How well do first-principles methods describe Ba3Si2As4 (C2/c)?

Volume. Experiment gives 30.00 Å³/atom (diffraction). Calculations give 30.72 Å³/atom with r2SCAN meta-GGA, 31.44 Å³/atom with PET-OMat-S (machine-learned potential), 30.21 Å³/atom with r²SCAN+rVV10, 29.6 Å³/atom with DFT (PBEsol) and 30.65 Å³/atom with HSE06 hybrid DFT.